Computed values

| Formula | Space group | Theory | Remark | Result | measured |
|---|---|---|---|---|---|
| Zr-Zn-Ga-Al compound Zr2Zn2GaAl | P-6m2 | DFT (PBEsol) | - | elastic constant C33 180.3 GPa; elastic constant C44 104.7 GPa; Poisson's ratio (Hill average) 0.213; longitudinal speed of sound in a polycrystal 5.950 km/s; transverse speed of sound in a polycrystal 3.591 km/s; elastic Debye temperature 461.1 K | - |
| Ca-Ni-Cu compound CaNiCu4 | P-6m2 | hybrid DFT (HSE06) | - | elastic constant C33 178.3 GPa; elastic constant C44 46.45 GPa; Poisson's ratio (Hill average) 0.298 | - |
| Pt-Ag compound Pt3Ag5 | P4/mmm | DFT (PBEsol) | - | elastic constant C33 196.1 GPa; elastic constant C44 62.79 GPa; Poisson's ratio (Hill average) 0.372; longitudinal speed of sound in a polycrystal 3.898 km/s; transverse speed of sound in a polycrystal 1.759 km/s; elastic Debye temperature 234.6 K | - |
| Rb2OsO4 (rubidium osmium oxide) | I-42m | DFT (PBEsol) | - | elastic constant C33 19.50 GPa; elastic constant C44 2.18 GPa; Poisson's ratio (Hill average) 0.399; longitudinal speed of sound in a polycrystal 2.233 km/s; transverse speed of sound in a polycrystal 0.917 km/s; elastic Debye temperature 106.3 K | - |
| Zr-Ni-Cu-Al compound Zr3NiCu2Al3 | P-62m | DFT (PBEsol) | - | elastic constant C33 195.8 GPa; elastic constant C44 110.8 GPa; Poisson's ratio (Hill average) 0.265; longitudinal speed of sound in a polycrystal 6.202 km/s; transverse speed of sound in a polycrystal 3.508 km/s; elastic Debye temperature 461.3 K | - |
| MgBeSnPbP4 | I-4 | DFT (r2SCAN) | - | elastic constant C33 107.5 GPa; elastic constant C44 46.67 GPa; energy of mixing from MgBeSn2P4 and MgBePb2P4 in the I-4 structure 6.635 meV/atom; Poisson's ratio (Hill average) 0.268; longitudinal speed of sound in a polycrystal 5.111 km/s; transverse speed of sound in a polycrystal 2.876 km/s | - |
| BaAuAl2Ge (barium gold aluminum germanide) | I4mm | DFT (PBEsol) | - | elastic constant C33 108.5 GPa; elastic constant C44 53.02 GPa; Poisson's ratio (Hill average) 0.261; longitudinal speed of sound in a polycrystal 4.219 km/s; transverse speed of sound in a polycrystal 2.400 km/s; elastic Debye temperature 284.3 K | - |
| FeAlGe | P42/mmc | hybrid DFT (HSE06) | - | elastic constant C33 387.4 GPa; elastic constant C44 67.28 GPa; Poisson's ratio (Hill average) 0.265 | - |
| AgTlO2 (silver thallium oxide) | R-3m | DFT (PBEsol) | - | elastic constant C33 259.9 GPa; elastic constant C44 7.14 GPa; Poisson's ratio (Hill average) 0.411 | - |
| SrPdP (strontium palladium phosphide) | I41md | DFT (PBEsol) | - | elastic constant C33 165.2 GPa; elastic constant C44 39.31 GPa; Poisson's ratio (Hill average) 0.309; longitudinal speed of sound in a polycrystal 4.787 km/s; transverse speed of sound in a polycrystal 2.515 km/s; elastic Debye temperature 303.4 K | - |
| Sr2Ni4GeSi | P-3m1 | DFT (PBEsol) | - | elastic constant C33 121.6 GPa; elastic constant C44 17.49 GPa; Poisson's ratio (Hill average) 0.303; longitudinal speed of sound in a polycrystal 4.777 km/s; transverse speed of sound in a polycrystal 2.539 km/s; elastic Debye temperature 320.6 K | - |
| In2GaAs2Sb | P-3m1 | DFT (r2SCAN) | - | elastic constant C33 99.99 GPa; elastic constant C44 37.29 GPa; Poisson's ratio (Hill average) 0.314; longitudinal speed of sound in a polycrystal 3.915 km/s; transverse speed of sound in a polycrystal 2.039 km/s; elastic Debye temperature 237.8 K | - |
| Y-Ir-Rh compound Y2Ir3Rh | R-3m | DFT (PBEsol) | - | elastic constant C33 341.8 GPa; elastic constant C44 82.53 GPa; Poisson's ratio (Hill average) 0.310; longitudinal speed of sound in a polycrystal 4.899 km/s; transverse speed of sound in a polycrystal 2.570 km/s; elastic Debye temperature 330.0 K | - |
| MgAg3In3 | R-3 | DFT (PBEsol) | - | elastic constant C33 183.2 GPa; elastic constant C44 32.73 GPa; Poisson's ratio (Hill average) 0.299; longitudinal speed of sound in a polycrystal 3.734 km/s; transverse speed of sound in a polycrystal 1.998 km/s; elastic Debye temperature 238.4 K | - |
| Ca-La compound Ca4La | R-3m | DFT (PBEsol) | - | elastic constant C33 35.38 GPa; elastic constant C44 9.48 GPa; Poisson's ratio (Hill average) 0.294; longitudinal speed of sound in a polycrystal 3.561 km/s; transverse speed of sound in a polycrystal 1.922 km/s; elastic Debye temperature 188.6 K | - |
| RbLiCdTe2 (rubidium lithium cadmium telluride) | I-4m2 | DFT (PBEsol) | - | elastic constant C33 33.25 GPa; elastic constant C44 7.51 GPa; Poisson's ratio (Hill average) 0.279; longitudinal speed of sound in a polycrystal 2.665 km/s; transverse speed of sound in a polycrystal 1.476 km/s; elastic Debye temperature 155.6 K | - |
| Zr4TaC4 (zirconium tantalum carbide) | I4/m | DFT (PBEsol) | - | elastic constant C33 393.2 GPa; elastic constant C44 110.8 GPa; Poisson's ratio (Hill average) 0.236; longitudinal speed of sound in a polycrystal 6.948 km/s; transverse speed of sound in a polycrystal 4.085 km/s; elastic Debye temperature 563.7 K | - |
| Pd6InSb (palladium indium antimonide) | P-6m2 | DFT (PBEsol) | - | elastic constant C33 282.3 GPa; elastic constant C44 29.12 GPa; Poisson's ratio (Hill average) 0.377; longitudinal speed of sound in a polycrystal 4.554 km/s; transverse speed of sound in a polycrystal 2.023 km/s; elastic Debye temperature 271.5 K | - |
| La-Ag-Cu-Al compound La2Ag3CuAl4 | P-4m2 | DFT (PBEsol) | - | elastic constant C33 105.2 GPa; elastic constant C44 34.08 GPa; Poisson's ratio (Hill average) 0.349 | - |
| Y2SiS | I41/amd | DFT (PBEsol) | - | elastic constant C33 201.4 GPa; elastic constant C44 33.77 GPa; Poisson's ratio (Hill average) 0.238 | - |
| Hf2SiGeO8 | I-4m2 | DFT (r2SCAN) | - | elastic constant C33 485.4 GPa; elastic constant C44 105.0 GPa; Poisson's ratio (Hill average) 0.302; longitudinal speed of sound in a polycrystal 7.180 km/s; transverse speed of sound in a polycrystal 3.822 km/s; elastic Debye temperature 569.8 K | - |
| WC-type vanadium nitride | P-6m2 | DFT (PBEsol) | - | elastic constant C33 954.4 GPa; elastic constant C44 298.2 GPa; Poisson's ratio (Hill average) 0.192; longitudinal speed of sound in a polycrystal 10.68 km/s; transverse speed of sound in a polycrystal 6.596 km/s; elastic Debye temperature 1068 K | VN (B1, Fm-3m): Debye temperature 420 K (calorimetric, computed per mole of metal atoms only, low-temperature specific heat); VN (Fm-3m): Poisson's ratio 0.256 (film, VRH average of measured elastic constants) |
| Ni-Sn compound Ni2Sn | P63/mmc | DFT (PBEsol) | - | elastic constant C33 310.4 GPa; elastic constant C44 29.86 GPa; Poisson's ratio (Hill average) 0.384; longitudinal speed of sound in a polycrystal 4.833 km/s; transverse speed of sound in a polycrystal 2.096 km/s; elastic Debye temperature 296.4 K | - |
| Mn-Rh compound Mn5Rh | P-62m | DFT (PBEsol) | - | elastic constant C33 584.6 GPa; elastic constant C44 156.2 GPa; Poisson's ratio (Hill average) 0.291; longitudinal speed of sound in a polycrystal 7.288 km/s; transverse speed of sound in a polycrystal 3.959 km/s; elastic Debye temperature 593.7 K | - |
| Y-Sc-Ir compound YScIr | P-62m | DFT (PBEsol) | - | elastic constant C33 122.0 GPa; elastic constant C44 24.33 GPa; Poisson's ratio (Hill average) 0.399; longitudinal speed of sound in a polycrystal 3.974 km/s; transverse speed of sound in a polycrystal 1.632 km/s; elastic Debye temperature 199.0 K | - |
| SrBe2P2 (strontium beryllium phosphide) | I4/mmm | DFT (PBEsol) | - | elastic constant C33 129.2 GPa; elastic constant C44 29.55 GPa; Poisson's ratio (Hill average) 0.263; longitudinal speed of sound in a polycrystal 6.208 km/s; transverse speed of sound in a polycrystal 3.523 km/s; elastic Debye temperature 459.7 K | - |
| Ti3Cu3S8 (titanium copper sulfide) | R-3m | DFT (r2SCAN) | - | elastic constant C33 157.2 GPa; elastic constant C44 15.59 GPa; Poisson's ratio (Hill average) 0.370; longitudinal speed of sound in a polycrystal 5.764 km/s; transverse speed of sound in a polycrystal 2.617 km/s; elastic Debye temperature 337.3 K | - |
| Rh-Co-Ga compound RhCo4Ga5 | P4/mmm | DFT (r2SCAN) | doubtful | elastic constant C33 226.8 GPa; elastic constant C44 112.2 GPa; Poisson's ratio (Hill average) 0.320; longitudinal speed of sound in a polycrystal 5.542 km/s; transverse speed of sound in a polycrystal 2.852 km/s; elastic Debye temperature 415.0 K | - |
| BaSrW2O8 (barium strontium tungsten oxide) | I-4m2 | DFT (PBEsol) | - | elastic constant C33 140.2 GPa; elastic constant C44 17.21 GPa; Poisson's ratio (Hill average) 0.363; longitudinal speed of sound in a polycrystal 3.901 km/s; transverse speed of sound in a polycrystal 1.809 km/s; elastic Debye temperature 232.2 K | - |
| B82-Zr2Al | - | DFT (r2SCAN) | - | elastic constant C33 200.4 GPa; elastic constant C44 63.97 GPa; Poisson's ratio (Hill average) 0.267; longitudinal speed of sound in a polycrystal 5.749 km/s; transverse speed of sound in a polycrystal 3.240 km/s; elastic Debye temperature 391.7 K | - |
| Zr-Mn-Sn compound Zr6MnSn2 | P-62m | DFT (PBEsol) | - | elastic constant C33 135.6 GPa; elastic constant C44 59.86 GPa; Poisson's ratio (Hill average) 0.334; longitudinal speed of sound in a polycrystal 4.800 km/s; transverse speed of sound in a polycrystal 2.399 km/s; elastic Debye temperature 291.5 K | - |
| Hf2TaC2N | P3m1 | DFT (PBEsol) | - | elastic constant C33 501.4 GPa; elastic constant C44 216.9 GPa; Poisson's ratio (Hill average) 0.222; longitudinal speed of sound in a polycrystal 6.267 km/s; transverse speed of sound in a polycrystal 3.748 km/s; elastic Debye temperature 546.0 K | - |